Calculated properties

| Compound | Symmetry | System | measured | Method | Remark | Result |
|---|---|---|---|---|---|---|
| (100) CoAuCu$_4$Sn$_6$ surface | C2/m | 12.5-Å-thick slab | - | HSE06 hybrid DFT | doubtful: it includes the strain energy of another functional's geometry | surface energy σ 0.99 J m-2 |
| (10$\bar{1}$0) Zr$_3$Pt$_2$AuAl$_3$ surface | P$\bar{6}$2m | 11.8-Å-thick slab | - | r²SCAN+SOC | - | surface energy σ 2.10 J m-2 |
| YSc$_4$In$_3$N$_8$ | Cm | carbon replacing nitrogen (site 7 of 8), 1 out of 16 | - | r2SCAN meta-GGA | - | a 10.33 Å; cell parameter along the b axis 4.635 Å; lattice parameter c 9.216 Å; average distance from the dopant site to its 6 nearest neighbors 2.310 Å; atomic volume change ΔΩ/Ω$_0$ 0.752 % |
| LaAgCu$_2$F$_8$ | C2 | - | - | DFT (PBEsol) | - | a 7.960 Å; cell parameter along the b axis 10.29 Å; lattice parameter c 5.629 Å |
| (001) CmAs surface | Fm$\bar{3}$m | 11.6-Å-thick slab | - | r2SCAN meta-GGA | - | surface energy σ 0.74 J m-2 |
| SrZrPI | R3m | sodium replacing strontium, 1 out of 7 | - | HSE06 hybrid DFT | doubtful: the average over energy may be far from the value at the Fermi level itself, and can even change the other way | mean density of states in a window of roughly ±0.4 eV centred on E$_F$ 0.309 states/eV per atom |
| CaV2O6 | C2/c | (001) surface, 11.1 Å film | - | DFT (PBEsol) | - | electron affinity 4.26 eV |
| La$_2$Ir$_2$Ga$_3$ | C2/m | - | - | DFT (PBEsol) | - | formation enthalpy -0.71 eV/atom |
| A15 V3Sn | Pm-3n | Ti substituting for Sn, 1 in 8 | - | HSE06 hybrid DFT | - | mean density of states in a window of roughly ±0.4 eV centred on E$_F$ 0.828 states/eV per atom |
| (001) Ca$_3$RhCu surface | Pmmn | 19.4-Å-thick slab | - | GAM | - | surface energy σ 0.66 J m-2 |
| WVS3Te | P3m1 | neutral S-on-Te antisite (next to 3 W), 36-atom cell | - | HSE06+D3(BJ) | - | total magnetic moment per cell 6.401 μ_B; maximum spin magnetic moment on a single atom 1.277 μ_B |
| potassium hexafluoroosmate(V) | R$\bar{3}$ | - | a = 7.487, c = 7.487 Å (diffraction) | r2SCAN meta-GGA | - | a 7.391 Å; lattice parameter c 7.327 Å |
| Na2AgTlF6 | R3 | neutral Tl-on-Na antisite (site 2 of 2), 30-atom cell, from the pure elements | - | r2SCAN meta-GGA | - | formation energy E$_f$ 2.22 eV |
| (100) CaPdCuGa$_2$ surface | I$\bar{4}$m2 | 8.5-Å-thick slab | - | DFT-LDA | - | work function 3.98 eV |
| TiTa$_2$Si$_2$ | P4/mbm | - | - | BEEF-vdW | doubtful: it includes the strain energy of another functional's geometry | formation enthalpy -0.67 eV/atom |
| Sc$_2$SbBi | P6$_3$/mmc | - | - | optB86b-vdW | doubtful: it includes the strain energy of another functional's geometry | formation enthalpy -0.86 eV/atom |
| MnFe3Ni4 | P2/m | neutral Fe vacancy (next to 3 Fe, 1 Mn and 8 Ni), 32-atom cell | - | BEEF-vdW | - | mean density of states in a window of roughly ±0.4 eV centred on E$_F$ 0.993 states/eV per atom; spin polarization near the Fermi level -13.29 %; total magnetic moment per cell 47.21 μ_B; maximum spin magnetic moment on a single atom 3.183 μ_B |
| CsB$_3$H$_3$ | Fm$\bar{3}$m | neutral interstitial cesium, 28 atoms per supercell | - | B1WC | - | calculated maximum gap around the Fermi energy 3.974 eV; calculated energy gap between occupied and unoccupied states 0.000 eV |
| VCo2NiSi5 | P3m1 | - | - | SevenNet-0 (machine-learned potential) | - | formation enthalpy -0.45 eV/atom |
| Mg$_3$Cd$_5$S$_6$Se$_2$ | Cm | neutral sulfur monovacancy (site 6 of 6), 32-atom supercell, elemental reference states | - | PET-MAD-S 1.6 (machine-learned potential) | - | formation energy E$_f$ 3.86 eV |
| BaMgAg2V2O8 | P-3 | Nb substituting for V, 1 in 6 | - | r²SCAN0 | - | calculated maximum gap around the Fermi energy 5.418 eV; calculated energy gap between occupied and unoccupied states 5.418 eV |
| (010) LaYCo$_2$ surface | Amm2 | 4.0-Å-thick slab | - | DFT (PBEsol) | - | surface energy σ 1.23 J m-2 |
| (11$\bar{2}$0) YGa$_3$Al$_2$ surface | P$\bar{3}$m1 | 4.5-Å-thick slab | - | r2SCAN meta-GGA | - | work function 4.12 eV |
| ScRh$_2$Pt | P4/mmm | silver replacing rhodium, 12.5% Ag substitution | - | DFT (PBEsol) | - | mean density of states in a window of roughly ±0.4 eV centred on E$_F$ 0.889 states/eV per atom |
| BaPbHf$_2$O$_6$ | Imm2 | - | - | DSH | - | calculated band gap 5.62 eV |
| NaTlCl$_4$ | I4$_1$/a | - | - | DFT (PBEsol) | - | orientationally averaged electronic relative permittivity ε$_r$,∞ 3.635; long-wavelength refractive index n$_∞$ averaged over polarisation directions 1.907 |
| Cd$_3$ZnTe$_4$ | Pmc2$_1$ | - | - | bond-order (force field) | without LO-TO splitting | top zone-centre optical mode 230 cm-1 |
| (110) TiCoNiGa surface | F$\bar{4}$3m | 4.1-Å-thick slab | - | DFT (PBEsol) | - | surface energy σ 1.97 J m-2 |
| InCr4NiSe8 | F-43m | neutral Cr vacancy, 28-atom cell | - | DFT (PBEsol) | doubtful | mean radial shift ⟨Δr⟩ of the defect's first neighbours (negative if inward) 0.016 Å; maximum host-atom displacement 0.258 Å |
| (010) Sc$_5$GeS$_5$ surface | C2/m | 7.8-Å-thick slab | - | DFT (PBEsol) | - | surface energy σ 0.67 J m-2 |
| α-titanium trichloride | - | isolated sheet, 1-layer slab | - | rev-vdW-DF2 | - | mean density of states in a window of roughly ±0.2 eV centred on E$_F$ 0.699 states/eV per atom; spin polarization near the Fermi level 99.93 %; maximum spin magnetic moment on a single atom 0.834 μ_B |
| Cs$_4$KCuO$_2$Se | P4/mmm | iodine replacing selenium, 1 out of 4 | - | mBEEF | doubtful: the moment doesn't fit the electron count, so bands are partly filled on this k-mesh | total magnetic moment per cell 0.840 μ_B; maximum spin magnetic moment on a single atom 0.008 μ_B |